Simulation summary

Heusler TiRu2Al was studied in SOGGA, where its density of states within about 0.2 eV of the Fermi energy equals 0.905 states/eV per atom, its mean Fermi speed equals 3.387 10⁵ m/s, its isotropic shear modulus μ (Hill approximation) equals 104.3 GPa, its isotropic Young's modulus in the Voigt–Reuss–Hill (VRH) scheme equals 272.4 GPa, its elastic modulus C11 equals 365.9 GPa and its elastic modulus C12 equals 166.6 GPa. Within HSE06, GeZrTi2O8 (space group P422) (remark: doubtful: it includes the strain energy of another functional's geometry) is found to have a ΔH_f of -2.67 eV atom⁻¹. Nb3MoCo3Al (space group P-6m2) was studied in r2SCAN, where its computed E_gap equals 0.00 eV. bismuth tungstate (space group Aea2, orthorhombic) (ε_biax = +1% in the (100) plane) was studied in GLLB-SC, where its computed E_gap equals 3.88 eV. Within WC, hematophanite (Pb4Fe3O8Cl) (external pressure of 6 GPa) is found to have a net spin moment of 0.76 μB per atom. YZr4Mn5 (space group P4/mmm) was studied in r2SCAN, where its density of states within about 0.2 eV of the Fermi energy equals 1.216 states/eV per atom, its degree of spin polarisation around E_F equals -56.41 % and its maximum site-projected spin moment equals 3.169 μ_B. Na2FeC5N6H4O3 (space group Pnnm) (-1% biaxial strain in the (001) plane) was studied in MS1, where its atomic volume equals 13.6 A^3/atom. In the lab, unstrained Na2FeC5N6H4O3 (Pnnm) shows a volume of 13.72 Å³/atom (293 K, diffraction). the Zr-Ni compound ZrNi5 (space group C2/m, monoclinic) was studied in PBEsol, where its atomic volume equals 11.9 A^3/atom. Fe5Co2Pd (space group I-4m2) (+1.5% biaxial strain in the (001) plane) was studied in r²SCAN-L, where its net spin moment equals 2.14 μB per atom. Ga2Al6N4Sb3As (space group Cm, monoclinic) (+4.5% strain along [010], no Poisson relaxation) was studied in PBEsol, where its density of states within about 0.4 eV of the Fermi energy equals 0.207 states/eV per atom and its stress along the uniaxial loading direction (positive for tension) equals 4.357 GPa. MgIn2GeN4 (space group I-42m) was studied in M06-SX, where its atomic volume equals 13.4 A^3/atom. indium lead iron chloride (In2PbFeCl6) (space group R-3, rhombohedral) was studied in MACE-MPA-0 (machine-learned potential), where its atomic volume equals 29.4 A^3/atom. Within PBEsol, Sn2Zn3Te2O3 (space group P1, triclinic) (remark: without LO-TO splitting) is found to have a highest phonon wavenumber at q = 0 (without LO–TO splitting) of 555 cm^-1. KSbF4 (space group C2) was studied in mBJ (remark: doubtful), where its reciprocal of the direction-averaged inverse hole effective mass equals 5.162 m0. Ir4Rh4Zn4Al3In (space group P-42m, tetragonal) was studied in r²SCAN+SOC (remark: doubtful), where its density of states within about 0.4 eV of the Fermi energy equals 0.294 states/eV per atom. Within SevenNet-0 (machine-learned potential), the Pd-Sn compound PdSn3 (space group Cmce, orthorhombic) (ε_biax = -0.5% in the (001) plane) is found to have an E(ε) − E(0) of 0.170 meV/atom and a mean in-plane stress (negative in compression) of -0.233 GPa. CaCrCl6 (space group R-3) was studied in r2SCAN, where its shear sound speed (polycrystalline) equals 2.230 km s⁻¹ and its Debye temperature Θ_D from the average sound velocity equals 256.7 K. the Pd-Ag compound Pd4Ag5 (space group C2/m, monoclinic) (ε_biax = -1.5% in the (001) plane) was studied in PET-MAD-S 1.6 (machine-learned potential), where its atomic volume equals 16.0 A^3/atom. titanium platinum nickel silicide (Ti3Pt2NiSi3) (space group Imm2, orthorhombic) was studied in r2SCAN, where its computed E_gap equals 0.95 eV. Within rVV10, Sr2TeI2 (space group R-3m, rhombohedral) is found to have a computed E_gap of 2.59 eV. Within vdW-DF3-opt1, TeAsI (space group P3m1, trigonal) is found to have an incompressibility of 27 GPa. Within LAK, Cs2TeCl4Br2 (space group I4/mmm, tetragonal) is found to have a computed E_gap of 2.39 eV. beta-quartz silica (uniaxial strain ε = -2.4% along [0001]) was studied in evGW@r²SCAN, where its computed smallest direct gap equals 10.09 eV. When unstrained SiO2 (P42/mnm) is measured, the optical gap is 8.75 eV (single crystal, 290 K, optical absorption threshold). Within PET-OMat-S (machine-learned potential), strontium silicide (SrSi6) (space group P4/mmm, tetragonal) (remark: doubtful: it relaxed to a cell whose proportions differ from the given one's by over 8%; without LO-TO splitting) is found to have a highest phonon wavenumber at q = 0 (without LO–TO splitting) of 360 cm^-1. phosphorus (space group Pa-3, cubic) (external pressure of 3 GPa) was studied in r²SCAN+D3(BJ) (remark: doubtful), where its density of states within about 0.4 eV of the Fermi energy equals 0.319 states/eV per atom. Within PBEsol, barium aluminum lead antimonide (Ba6AlPbSb) (space group P-6, hexagonal) is found to have an atomic volume of 41.4 A^3/atom. Within r2SCAN, Hg3STe2 (space group P3m1) (remark: without LO-TO splitting) is found to have a highest phonon wavenumber at q = 0 (without LO–TO splitting) of 248 cm^-1. Within LDA, rubidium technetium fluoride (Rb2TcF6) (space group P-3m1, trigonal) (remark: doubtful: it includes the strain energy of another functional's geometry) is found to have a ΔH_f of -2.77 eV atom⁻¹. Within r2SCAN, titanium hafnium tantalum oxide (TiHf2TaO8) (space group C222, orthorhombic) (remark: not the ground state) is found to have a crystallographic density D_x of 7.406 g/cm^3, a nearest-neighbor distance averaged over all atoms of 2.002 Å, a cell parameter a of 5.600 Å, a lattice constant b of 10.22 Å, a c-axis length of 5.594 Å and a mean Ta-site bond distance (CN = 6) of 1.995 Å. the Ti-Sn compound TiSn2 (space group Fddd, orthorhombic) was studied in PET-OMat-S (machine-learned potential), where its isotropic shear modulus μ (Hill approximation) equals 37.85 GPa, its isotropic Young's modulus in the Voigt–Reuss–Hill (VRH) scheme equals 94.93 GPa, its Hill-averaged Poisson ratio equals 0.254, its polycrystalline longitudinal sound velocity equals 4.061 km s⁻¹, its shear sound speed (polycrystalline) equals 2.332 km s⁻¹ and its Debye temperature Θ_D from the average sound velocity equals 272.4 K. strontium nitride (SrN6) (space group P2_1/m, monoclinic) was studied in PET-OMat-S (machine-learned potential), where its ΔH_f equals -0.27 eV atom⁻¹. Measurements on SrN6 (Fddd) find a formation enthalpy of 8.8 kJ/mol, or 0.013 eV/atom (298 K). Ag2CdSiSe2Te2 (space group C2, monoclinic) was studied in HSE06, where its ΔH_f equals -0.37 eV atom⁻¹.